DFT results

Formula; Space group; Functional; Result; measured
AgSn2Te3; Immm; GGA-PBEsol; V/N 27.8 Å3/atom; -
beta-CuCNS; R3m; r2SCANh; calculated min. direct gap 3.392 eV; CuCNS (rhombohedral beta-CuCNS, R3m): smallest direct gap = 3.84 eV (film, UV-vis absorption)